At the DFT-r2SCAN level, the calcium hafnium tin oxide Ca2HfSnO6 [C2/m, no. 12] shows a mean bond length between the Ca site and its 5 nearest neighbours of 2.409 Å.
At the DFT-r2SCAN level, MnFePtGa intermetallic [F-43m, no. 216] shows a calculated band gap E_g of 0.00 eV.
At the DFT (LDA) level, the cesium zinc antimonide CsZnSb [P63/mmc, no. 194] (remark: doubtful: it includes the strain energy of another functional's geometry) shows a ΔE_f of -0.38 eV per atom.
At the DFT-PBEsol level, Ag2CdGeSe2Te2 [Fmm2] shows a bulk elastic modulus of 51 GPa.
At the EAM (force field) level, Ti4NiAg intermetallic [P4/mmm, no. 123] shows an average volume per atom of 16.7 Å³/atom.
At the DFT-PBEsol level, Y2S2Se [Immm, no. 71] shows a bulk elastic modulus of 54 GPa.
At the rSCAN level, the titanium zinc silicide TiZn2Si [P4/mmm, no. 123] ((001) in-plane biaxial strain of +1%) shows a near-Fermi-level density of states (DOS, window half-width ≈ 0.2 eV) of 0.280 states/eV per atom, a Fermi-surface average of v_F of 6.589 10⁵ m/s, a ΔE vs. the undeformed cell of 2.048 meV/atom and an average in-plane stress (tensile positive) of 2.653 GPa.
According to r2SCAN+D3(BJ)-ATM, Al3In4P6As [R3m, no. 160] has a hole effective mass (harmonic mean over directions) of 0.298 m0.
According to DFT-PBEsol, Hg2PdCu3 intermetallic [P-3m1, no. 164] has a bulk elastic modulus of 141 GPa.
According to DFT-PBEsol, CrRh4 intermetallic [I4/mmm, no. 139] has a ΔE_f of -0.05 eV per atom.
At the DFT-PBEsol level, the lithium calcium titanium oxide Li2CaTiO4 [I-42m, no. 121] shows an average volume per atom of 11.0 Å³/atom.
At the vdW-DF-C09 level, ordered Zr1.5Ti0.5VC3 [P3m1, no. 156] (in the Ta3TiV2C6 lattice) shows a near-Fermi-level density of states (DOS, window half-width ≈ 0.4 eV) of 0.328 states/eV per atom.
At the HISS+SOC level, SrCaAuGa intermetallic [R3m, no. 160] shows a calculated band gap E_g of 0.00 eV.
According to DFT-PBEsol, BeMn4Se2Te3 [Cm] (remark: not the ground state) has a ΔE_f of -0.06 eV per atom.
At the DFT-PBEsol level, Y2Ni2Sn intermetallic [Immm, no. 71] shows an average volume per atom of 19.3 Å³/atom.
According to DFT-PBEsol, In5N4P [R3m, no. 160] (at 5 GPa) has an average volume per atom of 16.5 Å³/atom.
At the rev-vdW-DF2 level, TaAu intermetallic [P4/mmm, no. 123] shows a near-Fermi-level density of states (DOS, window half-width ≈ 0.4 eV) of 0.750 states/eV per atom.
According to HISS+SOC, TaWPt6 intermetallic [P-6m2, no. 187] has a near-Fermi-level density of states (DOS, window half-width ≈ 0.2 eV) of 0.251 states/eV per atom.
According to DFT-r2SCAN, ordered In0.25Ga0.5Al0.25As [C2/m, no. 12] has a ΔE_f of -0.07 eV per atom.
At the DFT-PBEsol level, the rubidium potassium silver oxide RbK2AgO2 [I4/mmm, no. 139] shows a ΔE_f of -0.95 eV per atom.
According to r2SCAN+SOC, GaAgSTe [I212121, no. 24] (remark: doubtful: it includes the strain energy of another functional's geometry) has a ΔE_f of -0.46 eV per atom.
At the HISS+SOC level, Pt3Zn intermetallic [I4/mmm, no. 139] shows an average volume per atom of 14.7 Å³/atom. When Pt3Zn (Pm-3m) is measured, the volume is 14.75 Å³/atom (diffraction).
At the DFT-HSE06 level, Hf2ZrRh intermetallic [P4/mmm, no. 123] shows a near-Fermi-level density of states (DOS, window half-width ≈ 0.2 eV) of 0.641 states/eV per atom.
According to r2SCAN+rVV10, Sr2GeS4 [P21/m, no. 11] has an average volume per atom of 24.8 Å³/atom.
According to DFT-PBEsol, FePtCoNi5 intermetallic [P4/mmm, no. 123] has a polycrystalline shear wave velocity of 3.095 km/s and a Debye temperature from elastic constants of 460.3 K.
According to DFT-PBEsol, ordered Ba1.5Sr0.5ZnBiSb [Pm, no. 6] has a lowest q = 0 optical phonon frequency ν_opt (minus sign if imaginary) of 32.57 cm⁻¹.
According to TASK, ordered Cd0.75Zn0.25Te0.25S0.75 [Pmm2, no. 25] has an electron effective mass m* of 0.19 m0.
According to DFT-HSE06, 4H-ZnS [P63mc] (+2.4% uniaxial strain along [11-20], other dimensions held) has a calculated band gap E_g of 3.29 eV. Experiment gives unstrained ZnS (4H, P63mc) a band gap of 3.85 eV.
According to SCAN+rVV10, Ga3B2NAs4 [R3m, no. 160] has a near-Fermi-level density of states (DOS, window half-width ≈ 0.2 eV) of 0.059 states/eV per atom.
According to DFT-PBEsol, BaAu2GeSe4 [I222] has a ΔE_f of -0.66 eV per atom.
At the rVV10 level, the zirconium selenide ZrSe [P4/nmm, no. 129] shows an average volume per atom of 21.4 Å³/atom.
At the DFT-r2SCAN level, MoCu [P21/m] (on the lattice of MoAg) shows a dimensionless electron–phonon coupling λ_el-ph of 0.582 and an electronic mean free path at T = 300 K of 4.340 nm.